Simulation summary

## AlGaIn4Sb6 in #8
GGA-PBEsol results
volume: 32.7 Å^3/atom

## CdGa4SSb4 in #160, +2.4% axial strain in the [11-20] direction
GGA-PBEsol results
volume: 28.2 Å^3/atom

## IrNi3Si2 in #187
GGA-PBEsol results
volume: 11.6 Å^3/atom

## Cu2Se4Sr in #88, +3.6% (001) biaxial strain
GGA-PBEsol results
volume: 24.8 Å^3/atom

## Si2TaW in #166
GGA-PBEsol results
volume: 16.0 Å^3/atom

## Rh4ScZnZr2 in #166, -3% (11-20) biaxial strain
GGA-PBEsol results
volume: 15.6 Å^3/atom

## Pb3Sn3S2Te4 in P4mm
MACE-MPA-0 (machine-learned potential) results
volume: 31.7 Å^3/atom

## C8H32N4O16P4 in #82, under an applied pressure of 4 GPa
r²SCAN+D3(BJ) results
volume: 7.5 Å^3/atom

## C2H4N2S2 in #14, under an applied pressure of 2 GPa
r²SCAN+D4 results
volume: 10.9 Å^3/atom

## Hf2S7SeZr2 in #8, under an applied pressure of 2 GPa
HSE results
volume: 22.7 Å^3/atom

## Co2Ge3Zr in #139, -1% (001) biaxial strain
r²SCAN results
volume: 15.0 Å^3/atom

## Ag2Si2Y in #139
PET-OMAD-S (machine-learned potential) results
volume: 17.8 Å^3/atom

## O4WY in #88, under an applied pressure of 6 GPa
r²SCAN results
volume: 11.9 Å^3/atom

## As in #221
vdW-DF3-opt2 results
volume: 20.0 Å^3/atom
experiment: As (R-3m): volume = 21.30 Å³/atom (4 K, diffraction)

## Chevrel-phase Mo3Te4
HISS results
volume: 25.7 Å^3/atom
experiment: volume = 24.94 Å³/atom (293 K, diffraction)

## Ba2PbTe3 in #164, -1% (0001) biaxial strain
PET-MAD-S 1.6 (machine-learned potential) results
volume: 40.1 Å^3/atom